DFT results

Formula	observed	Functional	Result
half-Heusler LuPtBi	a = 6.586 Å (295 K, powder X-ray diffraction refinement)	DFT (PBE)	density 12.89 g/cm³; mean distance to the nearest neighbour 2.893 Å; lattice constant a 6.682 Å; mean distance from the Lu site to its 4 nearest neighbours 2.893 Å
CuAu-ordered Ga2PAs	-	r2SCAN meta-GGA	density 4.747 g/cm³; mean distance to the nearest neighbour 2.393 Å; lattice constant a 3.930 Å; lattice constant c 5.557 Å; mean distance from the Ga site to its 4 nearest neighbours 2.407 Å